Simulation summary

SCAN0 run on YSc6InN8 (space group Cmmm) finished: calculated Eg = 2.43 eV
DFT-HSE06 run on KNaTa2O6 (space group Fm-3m), -4.5% biaxial strain in the (001) plane finished: mass density = 7.463 g/cc, average nearest-neighbor distance = 2.075 angstrom, shortest center-to-vertex distance in the Ta coordination polyhedron = 1.893 angstrom, longest Ta bond length in the first coordination shell = 2.017 angstrom, (001) out-of-plane strain = 1.752 %
TPSSh run on BeCd3Se2Te2 (space group Cmm2) finished: calculated Eg = 1.65 eV
BLYP run on Y3AlN (space group Pm-3m) finished: heat of formation = -1.09 eV per atom
PET-OMat-S (machine-learned potential) run on BaCuAgVS4 (space group C2) finished: V/N = 23.2 Å3/atom
PET-OMat-S (machine-learned potential) run on RuAl (space group P4/mmm) finished: V/N = 13.6 Å3/atom; vs observed: RuAl (Pm-3m): volume = 13.39 Å³/atom (diffraction)
DFT-r2SCAN run on In6P3AsSb2 (space group P3m1) (remark: without LO-TO splitting) finished: highest Γ-point phonon frequency = 318 cm^-1
PBEsol+SOC run on rhombohedral LaFeO3 finished: density of states within about 0.4 eV of the Fermi energy = 0.588 states/eV per atom, max. atomic spin moment ms = 3.168 μB, largest absolute orbital contribution to an atom's magnetic moment = 0.061 μB; vs observed: LaFeO3 (Pnma): ordered moment = 4.6 μB (for Fe)
DFT-r2SCAN run on LiAg2SbS4 (space group I-4), +1% uniaxial strain along [110] finished: calculated Eg = 1.15 eV
DFT-PBEsol run on IrSbTe (space group Pca21) (remark: without LO-TO splitting) finished: highest Γ-point phonon frequency = 208 cm^-1
DFT-HSE06 run on Ca2Au2Ag2Si3Ge (space group C2) finished: density of states within about 0.4 eV of the Fermi energy = 0.243 states/eV per atom, ΔH_mix relative to CaAuAgGe2 (I-4m2) and CaAuAgSi2 (I-4m2) = 0.354 meV/atom
DFT-PBEsol run on EuLiSF (space group P4/nmm) finished: frequency of the lowest Γ-point optical mode (negative values denote imaginary frequencies) = 80.66 cm^-1
PBEsol+DMFT run on Pt2Pd3 (space group I4/mmm), +1.5% biaxial strain in (110), no Poisson relaxation finished: largest persistent d-electron local moment in the paramagnet = 0.106 μB, largest equal-time local magnetic moment of any d shell = 0.783 μB, quasi-particle mass in units of the bare band mass = 1.098
PET-OMat-S (machine-learned potential) run on TaSbV2O10 (space group Amm2) finished: V/N = 15.9 Å3/atom
DFT-PBEsol run on BaPt4Zn (space group F-43m) finished: density of states within about 0.2 eV of the Fermi energy = 0.701 states/eV per atom
DFT-PBEsol run on TaPt2 (space group Immm) finished: bulk modulus = 284 GPa
HSEsol run on ScGaAl2N4 (space group Cmmm), 4 GPa finished: calculated Eg = 3.38 eV
DFT-PBEsol run on Cu3Ag (space group I4/mmm), lattice fixed to that of Pd3Ag finished: ρ(300 K) = 4.6 μΩ cm
SevenNet-0 (machine-learned potential) run on Ba2AlSi (space group Amm2) finished: frequency of the lowest Γ-point optical mode (negative values denote imaginary frequencies) = 41.84 cm^-1
DFT-PBEsol run on Ba2AlNbO6 (space group Fm-3m), ε_[111] = +2.4%, uniaxial finished: static εr = 29.4
rVV10 run on PdSe2 (space group P21/c), ε_biax = +2% in the (001) plane (remark: without LO-TO splitting) finished: highest Γ-point phonon frequency = 232 cm^-1; vs observed: unstrained PdSe2 (orthorhombic puckered pentagonal layered, Pbca): highest zone-centre phonon = 271.5 cm⁻¹ (300 K, Raman)
PET-OMAD-S (machine-learned potential) run on Cu4AlGaS6 (space group Cm), +2.4% biaxial strain in the (001) plane finished: energy difference ΔE with respect to the unstrained lattice = 9.294 meV/atom, average in-plane stress (tensile positive) = 3.435 GPa
DFT-HSE06 run on Sn2HfF8 (space group C2/m) finished: calculated lowest direct band-gap energy E_dir = 5.167 eV, hole effective mass (harmonic mean over directions) = 1.079 mₑ
PET-MAD-S 1.6+D3(BJ) (machine-learned potential) run on GaVO4 (space group Cmcm) finished: polycrystalline shear modulus in the Voigt-Reuss-Hill approximation = 62.90 GPa, VRH Young's modulus = 158.7 GPa, Voigt-Reuss-Hill Poisson ratio ν_VRH = 0.261, longitudinal wave velocity of the polycrystalline aggregate = 6.580 km/s, shear sound speed (polycrystalline) = 3.740 km/s, Debye temperature ΘD from the average sound velocity = 550.6 K